Ti₂VMo₂ (R3̄m) by PET-MAD-S 1.6 (machine-learned potential) (remark: without LO-TO splitting) → highest optical phonon frequency at Γ 240 cm⁻¹
Mg₂Pb₃S₅ (R3̄m), [11̄00] axis strained uniaxially by +2% by DFT (LDA) → strain energy 2.160 meV atom⁻¹, σ_uniaxial (tensile > 0) 1.587 GPa
CaPd₂AsP₃ (Imm2), +1.2% biaxial strain parallel to (001) by DFT-PBEsol (remark: without LO-TO splitting) → highest optical phonon frequency at Γ 499 cm⁻¹
ScInSe₂ (P6₃/mmc), +2% biaxial strain in (0001), no Poisson relaxation by B1WC → computed band gap 0.74 eV
ordered Hg₀.₂₅Zn₀.₇₅S₀.₇₅Te₀.₂₅ (P3m1) by GW (G0W0 from HSE06) → computed band gap 1.08 eV
CsRbPdCl₄ (Pmmm) by DFT-PBEsol (remark: without LO-TO splitting) → highest optical phonon frequency at Γ 331 cm⁻¹
Ga₂AlN₃ (Imm2), +1% biaxial strain parallel to (001) by M06 → computed band gap 4.37 eV [measured: Ga2AlN3 (alloy, P63mc): band gap 4.09 eV (film, photoluminescence peak)]
AlNbO₄ (F4̄3m) by SOGGA → E_form -2.75 eV atom⁻¹
CrB4 (Immm), +1.6% uniaxial strain along [100], other dimensions held by DFT-HSE06 → density of states N(E) averaged over approximately E_F ± 0.2 eV 0.079 states/eV per atom, strain energy 3.014 meV atom⁻¹, σ_uniaxial (tensile > 0) 8.128 GPa
L12 Pd3Sn (Pm-3m), -0.75% biaxial strain in the (111) plane by DFT-r2SCAN → strain energy 1.542 meV atom⁻¹, mean in-plane stress (negative in compression) -2.190 GPa
ZrMoS4 (Pm), +3% biaxial strain in the (001) plane by r2SCAN+D3(BJ) → longest Mo bond length in the first coordination shell 2.468 Å, strain perpendicular to the (001) plane -1.942 %
Ca₂AlF₈ (C2/m), applied [100]–[010] shear of +3% by DFT-r2SCAN → mean nearest-neighbor separation 1.979 Å, shortest bond length from F to its first coordination sphere 1.779 Å, longest F bond length in the first coordination shell 2.372 Å
Bi₂AlO₄F (C2/m) by SevenNet-0 (machine-learned potential) (remark: without LO-TO splitting) → highest optical phonon frequency at Γ 646 cm⁻¹
AuAl (Pnma) by SevenNet-0 (machine-learned potential) (remark: doubtful: it relaxed to a cell whose proportions differ from the given one's by over 8%; without LO-TO splitting) → highest optical phonon frequency at Γ 253 cm⁻¹
LaAgCdAs2 (P3m1) by SCAN+rVV10 → E_form -0.78 eV atom⁻¹
CsLi₂RhCl₆ (R3̄), at 6 gigapascals by DFT-HSE06 → lowest Γ-point phonon frequency excluding acoustic modes (imaginary reported as negative) 54.17 cm⁻¹
BaAu₃Ga (I4mm), lattice parameters set to BaAu₃Si values by r2SCAN+SOC → density of states N(E) averaged over approximately E_F ± 0.2 eV 0.454 states/eV per atom
SiC (C2/m), uniaxial strain ∥ [100]: -3.6%, transverse dimensions constant by DFT-HSE06 → mean nearest-neighbor separation 1.723 Å, shortest bond length from Si to its first coordination sphere 1.874 Å, longest Si bond length in the first coordination shell 1.905 Å
CaPbGa₂O₅ (Cm) by DFT-PBEsol → volume 12.8 Å³ per atom
Ni₆InSn (P6̄m2) by DFT-PBEsol → lowest Γ-point phonon frequency excluding acoustic modes (imaginary reported as negative) 95.97 cm⁻¹, phonon contribution to the basal-plane electrical resistivity at 300 K 21.46 micro-ohm cm, c-axis ρ_e-ph at 300 K 11.33 micro-ohm cm, λ 0.118, mean free path of electrons at 300 K 14.84 nm
FeCo2NiN (P4/mmm) by r2SCAN+rVV10 → computed band gap 0.00 eV
ordered Ti₀.₂₅Zr₀.₇₅S₀.₂₅Se₁.₇₅ (P3m1) by HSE06+D3 → computed band gap 0.71 eV
Cs2KAl3Bi3H3 (R3) by WC → volume 28.2 Å³ per atom
ordered Zr₀.₅Ti₀.₅Al₃ (P4/mmm) by MACE-MPA-0 (machine-learned potential) → lowest Γ-point phonon frequency excluding acoustic modes (imaginary reported as negative) 138.1 cm⁻¹